{"compound": "CdHgSe₂", "space_group": "P3m1, trigonal", "system": "-1% biaxial strain in the (0001) plane", "method": "DFT-PBE", "strain energy [meV atom⁻¹]": 1.517, "average in-plane normal stress (+ tensile, − compressive) [GPa]": -0.791}
{"compound": "InGaAl₂N₄", "space_group": "P-42m, tetragonal", "method": "DFT-PBEsol", "computed minimum vertical band gap [eV]": 1.883}
{"compound": "B27 TiSi", "system": "-2.25% biaxial strain in the (001) plane", "method": "DFT (LDA)", "density of states N(E) averaged over approximately EF ± 0.2 eV [states/eV per atom]": 0.325}
{"compound": "VTaCSi", "space_group": "R3m, rhombohedral", "method": "DFT-PBE", "a-axis lattice constant [Å]": 3.041, "unit-cell parameter c [Å]": 19.49, "calculated density [g/cm^3]": 8.683, "average nearest-neighbor distance [Å]": 2.230, "shortest Ta–neighbor distance in the first coordination shell [Å]": 2.173, "distance from Ta to its farthest first-shell neighbor [Å]": 2.173}
{"compound": "Mn₂FeTe₃", "space_group": "R-3c, rhombohedral", "system": "at 8 GPa", "method": "r2SCAN+rVV10", "density of states N(E) averaged over approximately EF ± 0.4 eV [states/eV per atom]": 0.804, "spin polarization near EF [%]": -32.06, "largest local magnetic moment (spin contribution) [Bohr magnetons]": 2.896}
{"compound": "NbAl", "space_group": "P-6m2, hexagonal", "method": "DFT (r2SCAN)", "density of states N(E) averaged over approximately EF ± 0.2 eV [states/eV per atom]": 0.582, "mean magnitude of the group velocity on the Fermi surface [10⁵ m/s]": 5.330}
{"compound": "GeSi₇", "space_group": "Amm2, orthorhombic", "system": "+1% uniaxial strain along [001]", "method": "CHGNet 0.3.0 (machine-learned potential)", "remark": "without LO-TO splitting", "highest-frequency Γ mode without LO–TO splitting [cm⁻¹]": 388}
{"compound": "Ti₂TaNbCo₈", "space_group": "R3m, rhombohedral", "method": "DFT-PBEsol", "mean atomic volume [Å^3/atom]": 11.9}
{"compound": "ZrHfGe2Si2", "space_group": "C2", "method": "DFT (r2SCAN)", "remark": "doubtful: it includes the strain energy of another functional's geometry", "E_form [eV/atom]": -0.48}
{"compound": "Si₃Ge₃N₈", "space_group": "R3, rhombohedral", "system": "+4.5% uniaxial strain along [0001]", "method": "DFT-PBEsol", "remark": "doubtful", "directionally averaged hole effective mass (harmonic mean) [m_e]": 1.315}
{"compound": "CdZn₅S₆", "space_group": "Cm, monoclinic", "method": "PW91", "computed minimum vertical band gap [eV]": 1.946}
{"compound": "Ti₃NiSi₄", "space_group": "Pmc2₁, orthorhombic", "system": "+1% biaxial strain in the (001) plane", "method": "DFT-PBE", "computed bandgap [eV]": 0.00}
{"compound": "MnRu₃Pt₂Pd₂", "space_group": "Pmmm, orthorhombic", "method": "DFT-PBEsol", "remark": "not the ground state", "mean atomic volume [Å^3/atom]": 13.8}
{"compound": "AuAg₂PdIn", "space_group": "R3m, rhombohedral", "system": "-1.2% biaxial strain in the (0001) plane", "method": "DFT (r2SCAN)", "ε⊥ (normal to the (0001) plane) [%]": 1.385}
{"compound": "Pb₂GeSi", "space_group": "C2/m, monoclinic", "method": "DFT-PBE", "lowest zone-centre optic mode frequency (negative when imaginary) [cm⁻¹]": 13.03}
{"compound": "GeSiO₄", "space_group": "Cmmm, orthorhombic", "system": "+1.5% biaxial strain in the (001) plane", "method": "DFT-PBE", "remark": "without LO-TO splitting", "highest-frequency Γ mode without LO–TO splitting [cm⁻¹]": 826}
{"compound": "rock-salt TaC", "space_group": "Fm-3m", "method": "revPBE", "mean atomic volume [Å^3/atom]": 11.3, "experiment": "volume 11.04 Å³/atom (diffraction)"}
{"compound": "Ge2InSbTe5", "space_group": "P3m1", "system": "-0.8% uniaxial strain along [1-100]", "method": "rVV10", "mean atomic volume [Å^3/atom]": 31.4}
{"compound": "Zr₂Ti₃N₅", "space_group": "C2/m, monoclinic", "method": "PET-OMAD-S (machine-learned potential)", "mean atomic volume [Å^3/atom]": 10.3}
{"compound": "InCuGa₂O₄", "space_group": "P-6m2, hexagonal", "method": "DFT-PBE", "mean atomic volume [Å^3/atom]": 12.5}
{"compound": "R8 Sn", "space_group": "R-3", "method": "DFT (r2SCAN)", "mean atomic volume [Å^3/atom]": 31.5, "experiment": "Sn (I41/amd): volume 27.06 Å³/atom (298 K, diffraction)"}
{"compound": "Zr₃TiS₄Se₄", "space_group": "P3m1, trigonal", "method": "DFT-PBE", "remark": "doubtful: it includes the strain energy of another functional's geometry", "E_form [eV/atom]": -1.42}
{"compound": "B₂NSb", "space_group": "Cmm2, orthorhombic", "method": "vdW-DF2", "density of states N(E) averaged over approximately EF ± 0.2 eV [states/eV per atom]": 0.231, "mean magnitude of the group velocity on the Fermi surface [10⁵ m/s]": 6.443}
{"compound": "anyuiite (AuPb₂)", "method": "optB86b-vdW", "computed bandgap [eV]": 0.00, "experiment": "band gap 0 eV (a metal, no gap)"}
{"compound": "FeTe", "system": "2D slab", "method": "DFT (r2SCAN)", "remark": "doubtful", "density of states N(E) averaged over approximately EF ± 0.2 eV [states/eV per atom]": 0.546, "spin polarization near EF [%]": 41.50}
{"compound": "La₅YO₉", "space_group": "R3, rhombohedral", "system": "+2.4% biaxial strain in the (0001) plane", "method": "DFT-PBEsol", "directionally averaged hole effective mass (harmonic mean) [m_e]": 2.071}
{"compound": "Mn2PAs", "space_group": "Pmc21", "method": "LAK", "net magnetic moment μ [μ_B/atom]": 1.15}
{"compound": "InGaAsP", "space_group": "Pmm2", "method": "DFT-PBEsol", "remark": "doubtful: it includes the strain energy of another functional's geometry", "E_form [eV/atom]": -0.25}
{"compound": "Sn₂GeSiO₈", "space_group": "Cmm2, orthorhombic", "method": "PBE0@PBE", "computed bandgap [eV]": 3.65}
{"compound": "Ti₂Pt₂GeSi", "space_group": "R3m, rhombohedral", "system": "+1.6% biaxial strain in the (0001) plane", "method": "MACE-MPA-0 (machine-learned potential)", "strain energy [meV atom⁻¹]": 7.217, "average in-plane normal stress (+ tensile, − compressive) [GPa]": 4.074}
{"compound": "CdZnS₂", "space_group": "P3m1, trigonal", "system": "+2% uniaxial strain along [0001]", "method": "SevenNet-l3i5+D3(BJ) (machine-learned potential)", "strain energy [meV atom⁻¹]": 2.461, "uniaxial stress σ (positive in tension) [GPa]": 1.806}
{"compound": "SiGe", "space_group": "P3m1", "method": "DFT-PBEsol", "computed bandgap [eV]": 0.35, "experiment": "Si0.5Ge0.5 (alloy, amorphous): optical gap 1.45 eV (film, hydrogenated a-Si,Ge:H, about 50 at.% Ge, glow discharge, Tauc plot)"}